DFT results

Formula; Space group; Case; Theory; Remark; Result; experimental value
Fe3Pt2Ni3; P-4m2; -; r²SCAN; -; formation energy -0.22 eV per atom; -
Sr3Ni; P6322; -; GGA-PBEsol; -; volume per atom 38.7 Å³/atom; -
tetragonal BaZrN2; P4/nmm, tetragonal; -; WC; -; calculated band gap E_g 1.04 eV; band gap 1.97 eV (polycrystal, optical absorption edge)
trigonal KLiVF6; P312, trigonal; -; PBEsol+DMFT; -; calculated band gap E_g 1.38 eV; -
trigonal Co9AuSn2; P-3m1, trigonal; -; HSE; doubtful: the cells may be in different spin or electronic states, so their differences needn't come from the stated change; volume per atom 14.3 Å³/atom; -
ScGeTaO6; P42nm; -; mBJ; -; calculated E_g^dir 3.971 eV; -
orthorhombic MgWMn2B4; Pmmm, orthorhombic; on the lattice of MgCrMn2B4; r²SCAN; -; compression modulus 271 GPa; -
Pb3O4; P42/mbc; -1% biaxial strain in the (100) plane; GGA-PBEsol; -; volume per atom 18.5 Å³/atom; unstrained Pb3O4 (P42/mbc): volume 18.20 Å³/atom (293 K, diffraction)
orthorhombic MoPSb; Cmc21, orthorhombic; -2.4% biaxial strain in the (100) plane; MACE-MPA-0 (machine-learned potential); -; volume per atom 17.2 Å³/atom; -
orthorhombic Ti4SnN2; Cmcm, orthorhombic; -; PET-OMAD-S (machine-learned potential); -; "Hill shear modulus 91.87 GPa; modulus of elasticity (Hill average) 234.3 GPa; Poisson's ratio from the Hill-averaged bulk and shear moduli 0.275; longitudinal wave velocity of the polycrystalline aggregate 6.918 km/s; transverse acoustic velocity v_T in polycrystalline form 3.853 km/s; Debye temperature (elastic) 543.8 K"; -
InAl4Sb2As3; I-4m2; -; SevenNet-0 (machine-learned potential); -; compression modulus 53 GPa; -
rhombohedral MgGa2O4; R3m, rhombohedral; -; r²SCAN; -; formation energy -2.40 eV per atom; -
monoclinic Ni7Cu3; C2/m, monoclinic; -; PBEsol+DMFT; -; "long-time d-shell moment in the paramagnet (maximum over sites) 0.310 μB; highest instantaneous on-site magnetic moment of the d electrons 1.019 μB; quasi-particle mass in units of the bare band mass 2.207"; -
cubic TaCo4Au; F-43m, cubic; spins alternating (001) planes; HSE; -; "density of states within about 0.2 eV of the Fermi energy 0.400 states/eV per atom; spin polarization P close to the Fermi level 4.18 %; maximum site-projected spin moment 1.575 μB"; -
rhombohedral LiSc4Co2; R-3m, rhombohedral; on the lattice of LiSc4Ir2; PET-OMat-S (machine-learned potential); -; "C44 27.64 GPa; Poisson's ratio from the Hill-averaged bulk and shear moduli 0.406; longitudinal wave velocity of the polycrystalline aggregate 4.342 km/s; transverse acoustic velocity v_T in polycrystalline form 1.729 km/s; Debye temperature (elastic) 217.4 K"; -
tetragonal KGaSe2; I-42d, tetragonal; on the lattice of KInSe2; GGA-PBEsol; -; m_e* 0.28 mₑ; -
RuCu3Al3; R3m; -1% uniaxial strain along [11-20]; r²SCAN; -; average transverse strain 0.373 %; -
MoNi4Cu; I422; -; PET-OMat-S (machine-learned potential); -; lowest zone-center optical phonon frequency (negative if imaginary) -97.39 cm^-1; -
orthorhombic ScGaGe; Cmcm, orthorhombic; -; r²SCAN+rVV10; -; density of states within about 0.2 eV of the Fermi energy 0.338 states/eV per atom; -
orthorhombic V6MnCo; Amm2, orthorhombic; -; r²SCAN+rVV10; -; "density of states within about 0.4 eV of the Fermi energy 0.852 states/eV per atom; energy relative to the P4/mmm ordering 4.086 meV atom⁻¹"; -
tetragonal BaSrFe2O6; P4/mmm, tetragonal; -; OFR2; doubtful; spin polarization P close to the Fermi level -19.90 %; -
Nb5Co2; I4/mmm; -; MACE-MPA-0 (machine-learned potential); -; volume per atom 16.0 Å³/atom; -
LiVRhTl; F-43m; -; r²SCAN; -; compression modulus 138 GPa; -
orthorhombic Cs3AuGe4; Pmmn, orthorhombic; -1.5% uniaxial strain along [010]; LAK; doubtful; reciprocal of the direction-averaged inverse hole effective mass 0.553 mₑ; -
tetragonal TaIr3Ga2; P4/mmm, tetragonal; at 5 GPa; r²SCAN; -; volume per atom 14.2 Å³/atom; -
cubic VMnFeGa; F-43m, cubic; -; r²SCAN; "doubtful; without LO-TO splitting"; highest-frequency Γ mode without LO–TO splitting 251 cm^-1; -
monoclinic BaAl4O7; C2/c, monoclinic; -; HSE; -; formation energy -3.21 eV per atom; -
monoclinic Ag9Cu3Sn4; Pm, monoclinic; -1.5% biaxial strain in the (010) plane; GGA-PBEsol; -; volume per atom 16.9 Å³/atom; -
tetragonal PtS; -; -1.5% biaxial strain in the (001) plane; r²SCAN; -; calculated band gap E_g 0.65 eV; unstrained PtS (tetragonal, B17, P42/mmc): optical gap 0.8 eV (polycrystal)
triclinic Si4CSn2Ge; P1, triclinic; Cm order with 67% unlike pairs; HISS; -; calculated band gap E_g 0.00 eV; -
monoclinic Ca4PtAg; C2/c, monoclinic; -; GGA-PBEsol; -; density of states within about 0.4 eV of the Fermi energy 0.639 states/eV per atom; -
SrMnSO6; P312; -; DFT-LDA; -; calculated band gap E_g 0.60 eV; -